First-principles data

SrAu2O4 (#88) by HSEsol -> volume per atom 13.6 Å3/atom [lab value: volume = 13.88 Å³/atom (diffraction)]
columbite-type MgV2O6 by r2SCAN -> net spin moment 0.00 μB/atom
Sc6GaN6 (#129) by r2SCAN -> volume per atom 12.3 Å3/atom
LiB6N4 (#147) by r2SCAN -> calculated density 1.89 g/cm^3, E_coh 6.15 eV/atom, density of states at the Fermi energy 0.077 per eV per atom
Pd6AuAl (#123) by r2SCAN -> shear elastic modulus 43 GPa, elastic modulus 118 GPa
(1 3 0) Ac2MgSiN4 surface (#82) by HSE06, as a correction to r2SCAN+rVV10 (remark: a learned potential puts a cut that couldn't be used 0.29 J/m² lower; the crystal distorts in a learned potential) -> HSE06 ionisation potential (IP) for the lowest-energy facet 2.26 eV, HSE06 electron affinity -0.75 eV
BaLa3W8Si8C4 (P4/mmm) by r2SCAN -> bulk modulus 173 GPa
MnAl7Nb7WO32 (Pm) by r2SCAN -> volume per atom 11.9 Å3/atom
LaAg4Sc3S8 (#156) by HSE06 -> calculated band gap including spin-orbit coupling 2.57 eV
Al3HS4 (#5) by r2SCAN -> formation enthalpy -0.94 eV/atom
Hg2TeSe (Pmn21) by HSE06 -> calculated lowest direct bandgap 1.74 eV
LiAlSi2N4 (Pmn21) by r2SCAN -> volume per atom 9.7 Å3/atom
Re2GaGe2 (#139) by optB86b-vdW -> calculated density 13.39 g/cm^3, density of states at the Fermi energy 0.484 per eV per atom
CsRb3Lu4Hf4O16 (#12) by r2SCAN -> calculated density 6.55 g/cm^3, decomposition energy (negative if stable) 89 meV per atom, E_coh 6.53 eV/atom
Ta5W17GeSb (P4mm) by r2SCAN -> formation enthalpy 0.05 eV/atom
Nd(OH)3 (P63/m) by r2SCAN -> bulk modulus 72 GPa